First-principles data

rock-salt indium(II) selenide [No. 225]
functional: DFT-LDA
E_f: -0.45 eV per atom
experimental value: InSe (rhombohedral, R3m): formation enthalpy = -118 kJ/mol (298 K)

PbHgCu2S4 [No. 121], under 1 GPa pressure
functional: v2-sregTM
theoretical Eg: 0.00 eV

Ti2CSb [R-3m]
functional: DFT (PBEsol)
stiffness matrix element C13: 89.48 GPa
stiffness matrix element C33: 221.8 GPa
stiffness matrix element C44: 31.05 GPa
directionally averaged bare plasma frequency: 5.467 eV
unscreened plasma energy in the basal plane: 6.151 eV
unscreened plasma frequency along c: 3.741 eV

SiSe2 (silicon(IV) selenide) [No. 164], lattice parameters set to SiS2 values
functional: rVV10
remark: without LO-TO splitting
ω_max(Γ): 480 1/cm
experimental value: unstrained SiSe2 (bulk chain structure of edge-sharing tetrahedra, Ibam): highest zone-centre phonon = 515 cm⁻¹ (Raman)

Al2LaYSi2 [No. 164], lattice parameters set to CaLaAl2Si2 values
functional: DFT (PBEsol)
basal-plane resistivity due to electron-phonon scattering at 300 K: 22.31 micro-ohm cm
phonon-induced electrical resistivity in the c direction at 300 K: 38.47 micro-ohm cm
total EPC strength λ: 0.174
electron mean free path at 300 K: 13.45 nm

ordered Ga0.5Al0.5Se [No. 187]
functional: r2SCAN+D3(BJ)
E_f: -0.75 eV per atom

Pd4NbTi [No. 47]
functional: r2SCAN meta-GGA
total EPC strength λ: 0.483
electron mean free path at 300 K: 5.930 nm

ordered LiIn0.5Al0.5SeS [No. 5]
functional: r2SCAN50
average volume per atom: 22.1 Å^3/atom

PdAu3N [Pm-3m]
functional: HSE06 hybrid DFT
N(E) within ~0.2 eV of EF: 0.047 states/eV per atom
GH: 38.95 GPa
VRH Young's modulus: 107.5 GPa
stiffness matrix element C11: 226.0 GPa
stiffness matrix element C12: 112.2 GPa
stiffness matrix element C44: 30.08 GPa

Sr2SBr2 [No. 166]
functional: AFQMC
cohesive energy Ec: 4.263 eV per atom

CsYSnCl6 [P312], -2.25% biaxial strain in the (0001) plane, other dimensions held
functional: DFT (PBEsol)
strain-induced change in total energy: 5.080 meV per atom
mean in-plane normal stress in the tension-positive convention: -1.034 GPa

ordered Mg0.2Zn0.8Se0.2Te0.8 [No. 44]
functional: r2SCAN meta-GGA
average volume per atom: 28.3 Å^3/atom

SrCaSSe [R3m]
functional: LDA (VWN)
remark: doubtful: the result may owe much to the strain of another method's geometry
theoretical Eg: 2.02 eV

RhAgS2 [No. 166]
functional: PET-OMat-S (machine-learned potential)
bulk modulus B: 85 GPa

ordered Si0.5Sn0.5 [No. 8]
functional: r2SCAN meta-GGA
lattice parameter a: 14.04 Å
unit-cell parameter b: 4.211 Å
c: 6.021 Å
mass density: 4.533 g/cm3
mean NN distance: 2.493 Å
conventional unit cell angle β: 115.0 degrees

pyrite-type SiN2, uniaxial strain ε = -2% along [111]
functional: r2SCAN meta-GGA
strain-induced change in total energy: 8.232 meV per atom
uniaxial stress (tension positive): -18.22 GPa

RhCoNb10 [No. 12], -3% equibiaxial strain in (100)
functional: PET-OMat-S (machine-learned potential)
remark: without LO-TO splitting
ω_max(Γ): 253 1/cm

BiPd4Zr3As3 [No. 23]
functional: r2SCAN meta-GGA
mean Bi–neighbor distance (4 nearest neighbors): 2.767 Å

Al5GaSbAs5 [No. 156], -4.5% equibiaxial strain in (0001)
functional: r2SCAN meta-GGA
theoretical Eg: 0.22 eV

ordered Sn0.375Si0.125Ge0.5 [No. 38]
functional: DFT (PBEsol)
N(E) within ~0.2 eV of EF: 0.083 states/eV per atom

TaNa2FrO4 [No. 121]
functional: HSE06 hybrid DFT
mass density: 5.673 g/cm3
mean NN distance: 2.142 Å
lattice parameter a: 6.062 Å
c: 8.187 Å
mean bond length between the Na site and its 4 nearest neighbours: 2.433 Å

Zn2BaO3 [No. 71]
functional: MACE-MPA-0 (machine-learned potential)
average volume per atom: 13.9 Å^3/atom

CdRb2FCl3 [No. 71]
functional: r2SCAN+D3(BJ)
effective mass of electrons: 0.48 m₀

CdAu2SiSe2Te2 [No. 42]
functional: r2SCAN meta-GGA
average volume per atom: 28.1 Å^3/atom